First-principles data

AlBN2 (C2/m, no. 12), pressure: 3 GPa by rev-vdW-DF2 → cell volume per atom 10.0 A^3/atom
NaCrSe2 (R-3m) by GGA-PBE → cell volume per atom 21.0 A^3/atom; vs experiment: volume = 20.34 Å³/atom (4 K, diffraction)
Ba2BiVO6 (I4/m) by GGA-PBEsol → cell volume per atom 14.6 A^3/atom
AlGaSe3 (C2/m, no. 12) by r²SCAN → cell volume per atom 22.4 A^3/atom